Simulation summary

We ran HSE06 hybrid DFT on hexagonal In3RhIr2Zr3 (P-62m, #189) and found that its atomic volume is 19 Å^3/atom.
We ran r2SCAN+rVV10 on orthorhombic CuAgPtCo (Pmm2, #25) and found that its net magnetization is 0.6 μ_B/atom.
We ran r2SCAN meta-GGA on HfPtCuIn (P42/mmc) and found that its mean density of states in a window of roughly ±0.4 eV centred on E_F is 0.459 states/eV per atom and its energy difference ΔE with respect to the F-43m ordered configuration is 152.0 meV/atom.
When KLiTlSb (R3m) is calculated with PBEsol+D3(BJ), the elastic stiffness constant C44 is 12.94 GPa, the Poisson's ratio from the Hill-averaged bulk and shear moduli is 0.288, the speed of sound (longitudinal, polycrystalline) is 2.650 km s⁻¹, the transverse elastic wave velocity in the polycrystal is 1.447 km s⁻¹ and the Debye characteristic temperature from elastic data is 156.2 K.
We ran mBJ on trigonal Bi2SrO6 (P-31m, #162) and found that its E_onset (α = 10 μm⁻¹) is 3.274 eV, its 589 nm reflectivity is 11.63 %, its real part of the complex refractive index at 589 nm is 2.035, its imaginary refractive index (589 nm) is 0.000, its real part of the complex refractive index at 193 nm is 1.935 and its imaginary refractive index (193 nm) is 0.658.
We ran DFT-LDA on monoclinic Zn4Hg2S2Te3Se (Cm, #8) and found that its calculated VBM–CBM gap is 0.0 eV.
When orthorhombic Al8Ni2Rh4IrAg (Imm2, #44) is calculated with optB86b-vdW, the mean density of states in a window of roughly ±0.4 eV centred on E_F is 0.433 states/eV per atom.
We ran r2SCAN meta-GGA on silicon (Si) and found that its isotropic shear modulus μ (Hill approximation) is 69.36 GPa, its E_VRH is 168.2 GPa, its elastic stiffness constant C11 is 168.8 GPa, its elastic stiffness constant C12 is 61.84 GPa and its elastic stiffness constant C44 is 82.51 GPa. Experimentally, it has a shear modulus of 65 GPa, a Young's modulus of 169 GPa (single crystal, bulk crystal), a C11 of 166 GPa (diamond, single crystal, pure), a C12 of 63.9 GPa (cubic, single crystal, 298 K) and a C44 of 79.56 GPa (cubic, single crystal).
When Sn4PbSe5 (I4/m) (-1.2% uniaxial strain along [100]) is calculated with r2SCAN meta-GGA, the atomic volume is 28 Å^3/atom.
When Ti2Fe (I4/mmm) (+1.5% biaxial strain in the (110) plane, other dimensions held) is calculated with WC, the mean density of states in a window of roughly ±0.2 eV centred on E_F is 1.294 states/eV per atom and the avg. Fermi velocity v_F is 2.270 10⁵ m/s.
When tetragonal ZnZr5 (P4/mmm, #123) is calculated with DFT-LDA, the calculated VBM–CBM gap is 0.0 eV.
We ran SOGGA on trigonal Al3Cu5Ag4 (P3m1, #156) (remark: doubtful: it includes the strain energy of another functional's geometry) and found that its E_f is -0.1 eV/atom.
When orthorhombic ordered Mg0.25Zn0.25Hg0.5Se0.25Te0.75 (Amm2, #38) is calculated with r2SCAN meta-GGA, the E_f is -0.5 eV/atom.
We ran r2SCAN meta-GGA on YPd5Al2 (I4/mmm) (at 15 GPa) and found that its lattice parameter a is 4.005 Å, its cell parameter along the c axis is 14.45 Å, its ρ_calc is 9.668 g/cm3, its mean NN distance is 2.587 Å, its shortest Al–neighbor distance in the first coordination shell is 2.505 Å and its longest Al bond length in the first coordination shell is 2.833 Å. As measured, YPd5Al2 (tetragonal ZrNi2Al5-type, I4/mmm) at ambient pressure has a = 4.121, c = 14.822 Å (powder, X-ray diffraction).
When triclinic CdCu2GeSeS3 (P1, #1) is calculated with DFT (PBEsol), the calculated minimum direct band gap is 0.269 eV.
We ran PBEsol+SOC on trigonal GaCrCu2O4 (P-3m1, #164) (parallel spins) and found that its net magnetization is 0.4 μ_B/atom.